- monoclinic In5AlP4Sb2 in Cm, #8, +1% uniaxial strain along [010]: r2SCAN lattice constant a 22.25 Å, lattice constant b 4.328 Å, lattice constant c 7.379 Å, density 4.805 g/cm³, mean distance to the nearest neighbour 2.548 Å, shortest distance from Sb to its first shell of neighbours 2.634 Å
- tetragonal CoAuAgIn in I-4m2, #119: PBEsol lattice constant a 4.538 Å, lattice constant c 6.228 Å, density 12.39 g/cm³, mean distance to the nearest neighbour 2.752 Å, shortest distance from In to its first shell of neighbours 2.752 Å, longest distance from In to its first shell of neighbours 3.209 Å
- orthorhombic Ti3Rh6SnGe2 in Immm, #71: r2SCAN lattice constant a 4.011 Å, lattice constant b 7.217 Å, lattice constant c 12.07 Å, density 9.742 g/cm³, mean distance to the nearest neighbour 2.634 Å
- tetragonal LaCrCl2F4 in I4/mmm, #139: PBEsol lattice constant a 5.927 Å, lattice constant c 10.19 Å, density 3.133 g/cm³, mean distance to the nearest neighbour 2.055 Å, shortest distance from Cl to its first shell of neighbours 2.316 Å, longest distance from Cl to its first shell of neighbours 2.316 Å
- tetragonal UFe2Si2 in I4/mmm, #139, +2.25% biaxial strain in the (001) plane: PBEsol lattice constant a 3.991 Å, lattice constant c 9.030 Å, density 9.370 g/cm³, mean distance to the nearest neighbour 2.415 Å, shortest distance from U to its first shell of neighbours 3.013 Å, longest distance from U to its first shell of neighbours 3.330 Å; vs experimental value: unstrained UFe2Si2 (ThCr2Si2 type, I4/mmm): a = 3.951, c = 9.53 Å
- orthorhombic MoRh2Pt in Pmm2, #25, +1.5% uniaxial strain along [010]: r2SCAN lattice constant a 2.742 Å, lattice constant b 4.439 Å, lattice constant c 4.796 Å, density 14.13 g/cm³, mean distance to the nearest neighbour 2.705 Å, shortest distance from Mo to its first shell of neighbours 2.694 Å
- orthorhombic SrV10O15 in Cmce, #64, +3% uniaxial strain along [010]: PBEsol lattice constant a 11.30 Å, lattice constant b 9.816 Å, lattice constant c 9.177 Å, density 5.463 g/cm³, mean distance to the nearest neighbour 1.958 Å, shortest distance from O to its first shell of neighbours 1.877 Å; vs experimental value: SrV10O15 (Cmce): a = 11.574, b = 9.915, c = 9.324 Å (diffraction, on the paper's own axes)
- K4Na2SbBi in P-6m2, -2.4% uniaxial strain along [1-100]: HSE06 lattice constant a 5.582 Å, lattice constant c 11.19 Å, density 2.889 g/cm³, mean distance to the nearest neighbour 3.425 Å, shortest distance from Na to its first shell of neighbours 3.190 Å, longest distance from Na to its first shell of neighbours 3.276 Å
- monoclinic Ta5W2 in C2/m, #12, -1% biaxial strain in the (001) plane: r2SCAN lattice constant a 10.22 Å, lattice constant b 3.224 Å, lattice constant c 7.376 Å, density 17.58 g/cm³, mean distance to the nearest neighbour 2.748 Å, shortest distance from W to its first shell of neighbours 2.725 Å
- orthorhombic La3TaS7 in Cmcm, #63: HSE06 lattice constant a 13.43 Å, lattice constant b 8.633 Å, lattice constant c 9.164 Å, density 5.139 g/cm³, mean distance to the nearest neighbour 2.594 Å, shortest distance from S to its first shell of neighbours 2.422 Å
- trigonal WSSe in P3m1, #156, +1.5% biaxial strain in the (0001) plane: HSE06+D3 lattice constant a 3.252 Å, lattice constant c 19.20 Å, density 8.353 g/cm³, mean distance to the nearest neighbour 2.457 Å, shortest distance from S to its first shell of neighbours 2.409 Å, longest distance from S to its first shell of neighbours 2.416 Å
- Ba2Au4Zn3Ga in P-4m2: r2SCAN lattice constant a 4.742 Å, lattice constant c 10.11 Å, density 9.699 g/cm³, mean distance to the nearest neighbour 2.808 Å, shortest distance from Ba to its first shell of neighbours 3.431 Å, longest distance from Ba to its first shell of neighbours 3.770 Å
- tetragonal TaNbAu8Ag2 in P4/mmm, #123, -0.75% uniaxial strain along [001]: r2SCAN lattice constant a 2.926 Å, lattice constant c 24.47 Å, density 16.37 g/cm³, mean distance to the nearest neighbour 2.880 Å, shortest distance from Ta to its first shell of neighbours 2.861 Å, longest distance from Ta to its first shell of neighbours 2.926 Å
- Ni3Sn in P63/mmc, -2% uniaxial strain along [0001]: r2SCAN lattice constant a 5.282 Å, lattice constant c 4.126 Å, density 9.819 g/cm³, mean distance to the nearest neighbour 2.542 Å, shortest distance from Ni to its first shell of neighbours 2.520 Å, longest distance from Ni to its first shell of neighbours 2.762 Å; vs experimental value: unstrained Ni3Sn (D0_19, P63/mmc): a = 5.293, c = 4.244 Å
- triclinic C12H10Cl2HgN2O4 in P-1, #2, -4.5% biaxial strain in the (001) plane: HSE06+D3 lattice constant a 3.685 Å, lattice constant b 6.080 Å, lattice constant c 15.24 Å, density 2.594 g/cm³, mean distance to the nearest neighbour 1.255 Å, shortest distance from Hg to its first shell of neighbours 2.383 Å; vs experimental value: C12H10Cl2HgN2O4 (P-1): a = 3.83, b = 6.563, c = 14.583 Å (single crystal, 298 K, single-crystal X-ray diffraction, on the paper's own axes)
- Co3Ag2Cu2 in C2/m: PBEsol lattice constant a 8.534 Å, lattice constant b 2.628 Å, lattice constant c 7.862 Å, density 9.808 g/cm³, mean distance to the nearest neighbour 2.459 Å, β of the conventional cell 93.92 °
- cubic LaCoZn3 in Pm-3m, #221, at 5 GPa: r2SCAN lattice constant a 4.504 Å, density 7.160 g/cm³, mean distance to the nearest neighbour 2.439 Å, shortest distance from Zn to its first shell of neighbours 2.252 Å, longest distance from Zn to its first shell of neighbours 2.252 Å, change in volume -5.408 %
- tetragonal MnFeCoNi in I-4m2, #119: PBEsol lattice constant a 3.461 Å, lattice constant c 6.918 Å, density 9.155 g/cm³, mean distance to the nearest neighbour 2.447 Å
- trigonal Sr3Al3Si2SbO14 in P321, #150: HSE06 lattice constant a 8.226 Å, lattice constant c 5.020 Å, density 4.209 g/cm³, mean distance to the nearest neighbour 1.810 Å, shortest distance from Sb to its first shell of neighbours 1.975 Å, longest distance from Sb to its first shell of neighbours 1.975 Å
- trigonal PbMoF6 in P312, #149, -1.5% uniaxial strain along [0001]: HSE06 lattice constant a 5.548 Å, lattice constant c 5.310 Å, density 4.894 g/cm³, mean distance to the nearest neighbour 2.022 Å, shortest distance from F to its first shell of neighbours 1.957 Å, longest distance from F to its first shell of neighbours 1.957 Å
- TaNbO4 in Pmn21: r2SCAN lattice constant a 2.905 Å, lattice constant b 9.899 Å, lattice constant c 4.933 Å, density 7.909 g/cm³, mean distance to the nearest neighbour 1.991 Å
- trigonal B2NP in P3m1, #156: r²SCAN+rVV10 lattice constant a 2.817 Å, lattice constant c 19.22 Å, density 2.512 g/cm³, mean distance to the nearest neighbour 1.695 Å
- monoclinic PdCoNiAuIn6 in Pm, #6: r2SCAN lattice constant a 5.496 Å, lattice constant b 4.503 Å, lattice constant c 7.806 Å, density 9.543 g/cm³, mean distance to the nearest neighbour 2.705 Å, β of the conventional cell 90.91 °
- monoclinic FePtPdNi in P2/m, #10: r2SCAN lattice constant a 4.542 Å, lattice constant b 2.708 Å, lattice constant c 4.715 Å, density 12.77 g/cm³, mean distance to the nearest neighbour 2.619 Å, β of the conventional cell 111.1 °
- orthorhombic CaRhSe3 in Cmcm, #63, -1% biaxial strain in the (001) plane: r2SCAN lattice constant a 3.738 Å, lattice constant b 11.55 Å, lattice constant c 9.599 Å, density 6.088 g/cm³, mean distance to the nearest neighbour 2.601 Å, shortest distance from Rh to its first shell of neighbours 2.504 Å
- triclinic MnTiF6 in P-1, #2, -2% biaxial strain in the (010) plane: PBEsol lattice constant a 5.317 Å, lattice constant b 5.305 Å, lattice constant c 5.420 Å, density 3.254 g/cm³, mean distance to the nearest neighbour 1.898 Å, shortest distance from Ti to its first shell of neighbours 1.875 Å; vs experimental value: unstrained MnTiF6 (VF3 type, R-3c): density 3.09 g/cm³ (powder, X-ray density)
- Sn3S3Se2Te in P3m1, -0.8% biaxial strain in the (0001) plane: r²SCAN+D3(BJ) lattice constant a 3.748 Å, lattice constant c 18.72 Å, density 5.378 g/cm³, mean distance to the nearest neighbour 2.661 Å, shortest distance from Te to its first shell of neighbours 2.891 Å, longest distance from Te to its first shell of neighbours 2.891 Å
- cubic Pb7SnSe8 in Fm-3m, #225: HSE06 lattice constant a 12.30 Å, density 7.851 g/cm³, mean distance to the nearest neighbour 3.064 Å, shortest distance from Se to its first shell of neighbours 3.044 Å, longest distance from Se to its first shell of neighbours 3.107 Å
- LiBr in P63mc, at 3 GPa: PBEsol lattice constant a 3.994 Å, lattice constant c 6.340 Å, density 3.293 g/cm³, mean distance to the nearest neighbour 2.421 Å; vs experimental value: LiBr (NaCl type, Fm-3m) at ambient pressure: density 3.463 g/cm³
- NbAsP in P2/c: r2SCAN lattice constant a 7.693 Å, lattice constant b 6.720 Å, lattice constant c 9.117 Å, density 6.427 g/cm³, mean distance to the nearest neighbour 2.523 Å, β of the conventional cell 119.3 °
- Bi8Te3 in R-3m, -1.5% biaxial strain in the (0001) plane: r2SCAN lattice constant a 4.432 Å, lattice constant c 69.64 Å, density 8.639 g/cm³, mean distance to the nearest neighbour 3.077 Å, shortest distance from Bi to its first shell of neighbours 3.043 Å, longest distance from Bi to its first shell of neighbours 3.268 Å
- tetragonal UIr2Ge2 in I4/mmm, #139, +2% biaxial strain in the (001) plane: PBEsol (remark: not the ground state) lattice constant a 4.144 Å, lattice constant c 10.17 Å, density 14.60 g/cm³, mean distance to the nearest neighbour 2.584 Å, shortest distance from Ge to its first shell of neighbours 2.408 Å, longest distance from Ge to its first shell of neighbours 2.467 Å